Formula; Symmetry; Case; Method; Remark; Result; measured
Ti₃Rh₂In₃; P-62m; Nb dopant on a Ti site, substitution level 1/9; r2SCAN meta-GGA; -; "a 7.308 angstrom; lattice parameter c 3.051 angstrom; ⟨dNN⟩ (dopant site, 12-fold coordination) 2.922 angstrom; change in cell volume per atom 0.367 %"; -
In2Ga2PSb3; R-3m; neutral In interstitial, 32-atom cell; r2SCAN meta-GGA; -; near-Fermi-level density of states (DOS, window half-width ≈ 0.4 eV) 0.392 states/eV per atom; -
PbSn3Se4; Cmmm; -; SG4; -; ΔHf -0.48 eV per atom; -
Mn₃P (001) surface; Cmcm; film 6.9 angstroms in thickness; HSE06 hybrid DFT; not the ground state; calculated band gap 0.00 eV; bulk Mn3P (I-4): band gap = 0 eV (a metal, no gap)